First-principles data

Compound & Symmetry & System & Theory & Remark & Result & experiment \\
\hline
Ga6LaCa2 & P-31m & neutral V_Ca center, vs. pure elements, 54 atoms/cell & PBEsol & - & E_form 3.3 eV & - \\
Rb2Se5(010) surface & C2/m & film 8.5 angstroms in thickness & HSE06 & - & valence band maximum below the vacuum level 4.6 eV & - \\
In8P6AsSb & Pm & neutral In interstitial, 32-atom cell, from the pure elements & r²SCAN & doubtful & E_form 3.2 eV & - \\
In3Cu(010) surface & P2_1/m & film 7.9 angstroms in thickness & HSE06 & - & calculated energy gap 0.0 eV & - \\
MnSc6As2(10-10) surface & P-62m & film 6.2 angstroms in thickness & r²SCAN & - & γ_surf 1.1 J m-2 & - \\
AlGa2BAs4(11-20) surface & R3m & film 9.6 angstroms in thickness & HSE06 & - & valence band maximum below the vacuum level 5.4 eV & - \\
FeAgI4 & I-4 & neutral V_Ag center, 30-atom host supercell & r²SCAN & not the ground state & calculated largest Eg near the Fermi energy 0.748 eV; calculated occupied-unoccupied gap 0.000 eV & - \\
WO3 & Pbcn & - & HSE06 & - & enthalpy of formation -2.1 eV atom⁻¹ & WO3 (P21/c): formation enthalpy = -842.9 kJ/mol \\
V12Ga3Sn & Pmmm & neutral V vacancy (site 4 of 5), 32-atom cell, from the pure elements & HSE06 & doubtful: it includes the strain energy of another functional's geometry & E_form 2.0 eV & - \\
Ga4Ti2La & I4/mmm & - & PET-MAD-S 1.6 (machine-learned potential) & - & lowest q = 0 optical phonon frequency ν_opt (minus sign if imaginary) 107.2 1/cm & - \\
GaCo3Mg2 & R-3m & Rh_Co center, substitution level 1/12 & PBEsol & - & cell length a 4.890 Å; unit-cell parameter c 11.81 Å; average distance from the dopant site to its 6 nearest neighbors 2.531 Å; per-atom volume change ΔV/V0 1.386 % & - \\
orthorhombic AgCNS & - & Te_S center, substitution level 1/8 & PBEsol & - & substitutional energy 0.8 eV & - \\
LiScTi2O6 & Pmc21 & - & PBEsol+DMFT & - & largest persistent d-electron local moment in the paramagnet 0.000 μB; instantaneous d-shell moment (maximum over sites) 1.171 μB & - \\
Cu2K2Si3C & I4mm & - & r²SCAN & doubtful: the cell and its end members may not have kept one structure & mixing enthalpy with respect to P4/mmm KCuC2 and P4/mmm KCuSi2 138.8 meV atom⁻¹ & - \\
MnCa2SbO6 & P2_1/m & Cd_Mn center, substitution level 1/4 & r²SCAN & not the ground state & substitutional energy 2.8 eV & - \\
Fe5Sb2As2 & Imm2 & - & r²SCAN & - & electronic density of states near the Fermi level (within about 0.4 eV) 0.577 states/eV per atom; spin polarization around the Fermi energy -29.76 %; maximum atom-resolved spin moment 2.884 μB; mixing enthalpy with respect to Imm2 Fe5Sb4 and Imm2 Fe5As4 53.52 meV atom⁻¹ & - \\